{"formula": "ruthenium (Ru)", "case": "(10-10) surface plane, film thickness 9.3 Å", "expt.": "work function 4.6 eV (single crystal, (10-10) face, recommended from several methods)", "xc": "PW91", "work function φ [eV]": 4.57}
{"formula": "1T-PtSe2", "sg": "P-3m1", "case": "sheet, 4 layers", "xc": "DFT-PBE", "remark": "doubtful", "work function φ [eV]": 4.77}
{"formula": "AgFeAs", "sg": "P4/nmm", "case": "(001) surface, 6.1 Å film", "xc": "DFT-PBEsol", "remark": "doubtful", "work function φ [eV]": 3.63}
{"formula": "rhodium (Rh)", "case": "(311) surface plane, film thickness 3.4 Å", "expt.": "Rh (fcc, Fm-3m): work function 4.75 eV (polycrystal)", "xc": "DFT-PBEsol", "work function φ [eV]": 4.80}
{"formula": "iron nickel boride FeNiB2", "sg": "P2_1/m, monoclinic", "case": "(010) surface plane, film thickness 9.0 Å", "xc": "DFT (LDA)", "remark": "doubtful: the k-mesh, or the interpolation on it, may be too coarse", "work function φ [eV]": 5.43}
{"formula": "(10-11) rhombohedral nickel subsulfide surface", "case": "film thickness 12.0 Å", "xc": "DFT-PBEsol", "work function φ [eV]": 4.69}
{"formula": "Sc2Pb intermetallic", "case": "thin (10-10)-oriented layer, t ≈ 9 Å, outermost Sc atoms replaced with Hf", "xc": "DFT-PBEsol", "work function φ [eV]": 3.75}
{"formula": "Ta5MoC6", "sg": "C2/m", "case": "(100) surface, 4.7 Å film", "xc": "DFT (r2SCAN)", "work function φ [eV]": 4.20}
{"formula": "tantalum niobium nitride TaNb2N3", "sg": "R32, rhombohedral", "case": "(10-10) surface plane, film thickness 7.3 Å", "xc": "DFT-PBEsol", "work function φ [eV]": 4.16}
{"formula": "platinum germanide Pt3Ge", "sg": "C2/m, monoclinic", "case": "(010) surface plane, film thickness 3.9 Å", "xc": "DFT-PBEsol", "work function φ [eV]": 5.27}
{"formula": "(100) V2SeS surface", "sg": "Pmmn, orthorhombic", "case": "film thickness 9.6 Å", "xc": "DFT-PBEsol", "work function φ [eV]": 4.31}
{"formula": "indium monosulfide (InS)", "sg": "Pnnm, orthorhombic", "case": "(010) surface plane, film thickness 5.3 Å", "xc": "PBEsol+D3", "work function φ [eV]": 4.74}
{"formula": "graphite (carbon)", "sg": "P6_3/mmc, hexagonal", "case": "free-standing 2D crystal, 3 ML", "expt.": "C (P63/mmc): work function 4.8 eV (film, 7 layers, Kelvin probe force microscopy in ultra-high vacuum)", "xc": "rVV10", "remark": "doubtful", "work function φ [eV]": 4.35}
{"formula": "ZrTiSe2Te2", "case": "V_Te^{0} (next to 2 Ti and 1 Zr) in a sheet, 36-site supercell", "xc": "DFT (r2SCAN)", "remark": "doubtful", "work function φ [eV]": 5.01}
{"formula": "(11-20) Si3CGe2 surface", "sg": "P3m1, trigonal", "case": "film thickness 5.5 Å", "xc": "DFT (LDA)", "work function φ [eV]": 4.93}
{"formula": "(101) L10 PdPt surface", "sg": "P4/mmm, tetragonal", "case": "film thickness 11.4 Å", "xc": "DFT-PBE", "work function φ [eV]": 5.44}